DFT results

Crystal & Symmetry & Case & Method & Remark & Result & measured \\
\hline
TiMo$_{2}$AlC$_{2}$ MAX phase & - & neutral C vacancy, C-rich growth conditions & DFT-PBEsol & - & formation energy 1.2 eV & - \\
hcp lutecium & - & - & r2SCAN+rVV10 & - & largest atomic moment 0.32 μB; magnetisation 0.23 T; size of the spin polarisation at Fermi level 7 %; lead of parallel spins over the best other order 11 meV per magnetic atom & - \\
zinc-blende ZnS & F$\bar{4}$3m, no. 216 & - & DFT (r2SCAN) & - & bulk modulus 78 GPa & bulk modulus = 76.37 GPa (zincblende) \\
Mn$_{2}$NbS$_{6}$ & C2/m, no. 12 & - & r2SCAN+U+rVV10 & the magnetic order is undecided & largest atomic moment 3.69 μB; magnetisation 0.45 T; size of the spin polarisation at Fermi level 70 %; lead of parallel spins over the best other order 1 meV per magnetic atom & - \\
Cs$_{16}$SF$_{15}$(100) surface & Fm$\bar{3}$m, no. 225 & - & DFT (r2SCAN) & perhaps lowered by a distortion & surface energy 0.2 J/m² & - \\
BaMo3O10 & P21/c & Zr on Mo's site & r2SCAN, against HSE06's band edges & - & defect's donor level, below the conduction-band bottom 1.82 eV; defect's acceptor level, above the valence-band top 2.01 eV; defect's deepest level, from the nearer band edge 1.82 eV & - \\
Y2Hf2N3 & R-3m & - & DFT (r2SCAN) & - & shear modulus 75 GPa; Young's modulus 193 GPa & - \\
Ag2CoO5 & C2/c & (10-1) surface & DFT (r2SCAN) & on (10−1), next to O & energy of H2's fragments side by side in r2SCAN -4.21 eV & - \\
Zn$_{2}$HfO$_{4}$ & C2/m, no. 12 & - & DFT (r2SCAN) & - & bulk modulus 111 GPa & - \\
BaSrInNbO$_{6}$ & F$\bar{4}$3m, no. 216 & - & DD-r2SCANH with spin-orbit coupling & - & calculated band gap 6.1 eV & - \\
Cd$_{5}$OS$_{4}$(130) surface & I$\bar{4}$, no. 82 & - & r2SCAN+rVV10 & - & surface energy 0.8 J/m² & - \\
NiNb3S6 & P6322 & - & DFT (r2SCAN) & - & density 5.05 g/cm³; energy above competing phases -9 meV/atom; cohesive energy 5.34 eV/atom; states at Fermi level 0.30 per eV per atom & density = 5.15 g/cm³ (X-ray) \\
LiVOF$_{4}$ & P$\bar{1}$, no. 2 & - & DFT (r2SCAN) & - & volume 12 Å³ per atom & - \\
LiRu3Al4 & Pmmm & - & DFT (LDA) & - & shear modulus 97 GPa; Young's modulus 246 GPa & - \\
NiWO$_{4}$ (nickel tungsten oxide) & P2/c, no. 13 & (010)-oriented surface & DFT (r2SCAN) & - & ionization potential 6.5 eV & - \\
CeZnSbO & P4/nmm, no. 129 & - & r2SCAN+rVV10 & the magnetic order is undecided & net magnetic moment 0.2 μB per atom & - \\
Ba7NiTa16O48 & Cm & - & DFT-PBEsol & - & density 7.12 g/cm³; energy above competing phases 51 meV/atom & - \\
Ni$_{9}$GaB$_{8}$ & Cmcm, no. 63 & H interstitial & DFT (r2SCAN) & - & binding energy of one added H atom -0.60 eV; volume that one added H atom takes up 2.0 Å³; change of the cell's net moment with one H atom added 0.00 μB & - \\
AgMg$_{2}$InTe$_{4}$ & I$\bar{4}$2m, no. 121 & - & r2SCAN+rVV10 & - & shear modulus 13 GPa; Young's modulus 35 GPa & - \\
Sc$_{7}$In$_{8}$TiSe$_{16}$(12$\bar{1}$) surface & C2/m, no. 12 & - & DFT (r2SCAN) & - & surface energy 0.3 J/m² & - \\
MnP-type nickel monosilicide & - & - & DFT (r2SCAN) & - & energy of the cheapest swap of two unlike atoms 2.69 eV & - \\
PtIn$_{15}$Se$_{16}$S$_{8}$ & Cm, no. 8 & - & r2SCAN+rVV10 & - & density 4.41 g/cm³; energy above competing phases 135 meV/atom; cohesive energy 3.40 eV/atom & - \\
SnW$_{12}$Mo$_{11}$O$_{48}$ & Cmmm, no. 65 & - & r2SCAN+U & - & volume 12 Å³ per atom & - \\
CsCd$_{4}$As$_{3}$ & P4/mmm, no. 123 & - & DD-RSH-CAM with spin-orbit coupling & - & calculated excess of the least direct gap over the band gap by DD-RSH-CAM 0.00 eV & - \\
BaMg$_{11}$ & I4$_{1}$/amd, no. 141 & - & DFT (r2SCAN) & - & formation energy -0.1 eV per atom & - \\
Ba$_{2}$Ti$_{2}$O$_{5}$ & P4/mmm, no. 123 & - & DFT (r2SCAN) & - & shear modulus 84 GPa; Young's modulus 208 GPa & - \\
Ga$_{2}$GeSe & I$\bar{4}$2d, no. 122 & - & hybrid DFT (HSE06) & - & calculated band gap 1.3 eV & - \\
Zn$_{2}$SnSiP$_{4}$ & I$\bar{4}$, no. 82 & - & hybrid DFT (HSE06) & - & volume 21 Å³ per atom & - \\
Ti$_{10}$O$_{13}$(010) surface & C2/m, no. 12 & - & DFT-PBEsol & - & work function 2.5 eV & - \\
Hf4NbN4 & I4/m & - & DFT (r2SCAN) & - & bulk modulus 254 GPa & - \\
rhombohedral LaGaO3 & R-3c & - & hybrid DFT (HSE06) & - & calculated least direct gap 5.73 eV & LaGaO3 (Pnma): band gap = 4.4 eV \\
Y$_{3}$GaO & Cmcm, no. 63 & - & r2SCAN+rVV10 & - & shear modulus 59 GPa; Young's modulus 144 GPa & - \\